Simulation summary

With PBE, we obtain for Co₂GaSn in P4/mmm, #123 (at 6 gigapascals) (remark: doubtful: the average over energy may be far from the value at the Fermi level itself, and can even change the other way) a DOS within ~0.2 eV of EF of 0.433 states/eV per atom and a spin polarisation near the Fermi level of 21.89 %.

Calculations on PdTeSe in C2/m, #12 (-1.5% strain applied along the [010] axis) with PBE yield a DOS within ~0.2 eV of EF of 0.462 states/eV per atom, a strain energy of 1.189 meV atom⁻¹ and a stress along the uniaxial loading direction (positive for tension) of -1.093 GPa.

With PBE, we obtain for Co2Ru2SiGe in P-6m2 (at 4 GPa) a lattice parameter along the a axis of 3.984 Å, a unit-cell parameter c of 5.354 Å, a density ρ of 9.493 g/cm³, an avg. NN distance rNN of 2.411 Å and an average Ru-site bond length (14 nearest neighbors) of 2.664 Å.

With PBEsol, we obtain for CsCl-type LiAu (remark: doubtful) an average vF of 8.827 10⁵ m/s.

With MACE-MPA-0 (machine-learned potential), we obtain for Bi₂O₂S in I4/mmm, #139 a mean atomic volume of 17.9 Å³ per atom.

With PET-OMat-S (machine-learned potential), we obtain for wurtzite BeS in P63mc (at 5 GPa) a mean atomic volume of 13.8 Å³ per atom.

With SevenNet-l3i5 (machine-learned potential), we obtain for Fe₃NiSi in P2₁3, #198 a mean atomic volume of 11.4 Å³ per atom.

With PBEsol, we obtain for Hf₃Nb₅N₈ in Fmm2, #42 ((001) in-plane biaxial strain of +3%) a strain energy of 36.30 meV atom⁻¹ and an average in-plane stress (tensile positive) of 17.44 GPa.

With PBE, we obtain for GeSi₃O₈ in Immm, #71 a computed Eg of 3.95 eV.

Calculations on NbTiAl₁₀ in R3̄, #148 with PBEsol yield a formation energy of -0.23 eV per atom.

Experiment gives unstrained LiH (Fm-3m) a density of 0.77 g/cm³ (293 K, approximate). Calculations on B1 LiH (-1.5% strain applied along the [110] axis) with PBE yield a density ρ of 0.837 g/cm³, an avg. NN distance rNN of 1.984 Å, a minimum first-shell distance around H of 1.984 Å, a d_max from H to its first coordination shell of 2.003 Å and an average Poisson strain of 0.093 %.

Calculations on YScInN₃ in Imm2, #44 with PBE (remark: doubtful: it includes the strain energy of another functional's geometry) yield a formation energy of -1.10 eV per atom.

Calculations on a sheet of TaS2 (+0.75% biaxial strain in its plane) with PBE yield a WF of 5.99 eV.

With MACE-MPA-0 (machine-learned potential), we obtain for Cd2SeTe in P-6m2 a mean atomic volume of 26.4 Å³ per atom.

With Stillinger-Weber (force field), we obtain for CdHgS2 in R3m (+2.4% biaxial strain in the (0001) plane, other dimensions held) a strain energy of 13.41 meV atom⁻¹ and an average in-plane stress (tensile positive) of 3.419 GPa.

Calculations on AuCu3-type YSn₃ in Pm3̄m, #221 with PET-OMat-S (machine-learned potential) yield a mean atomic volume of 26.4 Å³ per atom.

Calculations on AlFeO₃ in R3c, #161 with PBEsol (remark: not the ground state) yield a formation energy of -2.11 eV per atom.

Calculations on CuAu-ordered InGaSb₂ in P4̄m2, #115 with PBEsol yield a density ρ of 5.634 g/cm³ and an avg. NN distance rNN of 2.706 Å.

Experiment gives Ti5Si3 (P63/mcm) a volume of 15.57 Å³/atom (diffraction). Calculations on Ti₅Si₃ in P6₃/mcm, #193 with LDA yield a mean atomic volume of 14.7 Å³ per atom.

Calculations on PbMgSeTe in P3m1, #156 with PW91 yield an effective mass of electrons of 0.38 m_e.

Calculations on BiAgO₂ in R3̄m, #166 with PBEsol yield a mean atomic volume of 18.1 Å³ per atom.

With PBE, we obtain for MgNiO2 in C2/m (+0.75% biaxial strain in the (001) plane) (remark: doubtful) a largest local magnetic moment (spin contribution) of 1.451 Bohr magnetons, a strain energy of 1.072 meV atom⁻¹ and an average in-plane stress (tensile positive) of 2.437 GPa.

Calculations on Ag₇In₃ in P3m1, #156 (uniaxial strain ∥ [0001]: +1.6%, transverse dimensions constant) with PBE (remark: doubtful: the k-mesh, or the interpolation on it, may be too coarse) yield a strain energy of 1.392 meV atom⁻¹ and a stress along the uniaxial loading direction (positive for tension) of 1.199 GPa.

With MACE-MPA-0 (machine-learned potential), we obtain for Ca₃Au₃SbPAs in P6̄, #174 an elastic constant C44 of 26.91 GPa.

Calculations on Li₂InPb in Fm3̄m, #225 with PBE yield a longitudinal sound speed in the polycrystalline material of 2.821 km s⁻¹, a polycrystalline shear wave velocity of 1.479 km s⁻¹ and a ΘD (elastic) of 178.4 K.

With revPBE+D3(BJ), we obtain for LaAgZn in P6̄m2, #187 (-1% strain applied along the [112̄0] axis) a mean atomic volume of 22.1 Å³ per atom.

With r²SCAN+D3(BJ), we obtain for CuCl₂ in Fm3̄m, #225 a DOS within ~0.2 eV of EF of 1.541 states/eV per atom and an average vF of 1.735 10⁵ m/s.

Calculations on Ba4SbNbS8 in C2/m with PBE yield a bulk elastic modulus of 49 GPa.

Calculations on VCr₂AlO₆ in R3, #146 ((0001) in-plane biaxial strain of +1%) with r²SCAN+rVV10 (remark: not the ground state) yield a net spin moment of 0.80 μB/atom.

With SevenNet-0 (machine-learned potential), we obtain for PbMnSe₂ in I4₁/amd, #141 (remark: without LO-TO splitting) a highest optical phonon frequency at Γ of 165 1/cm.

With PBEsol, we obtain for La₂RuAlO₆ in P4/mmm, #123 (remark: doubtful) a largest local magnetic moment (spin contribution) of 0.262 Bohr magnetons.

Calculations on AlCl3 in R-3c with vdW-DF-cx yield a computed Eg of 3.27 eV.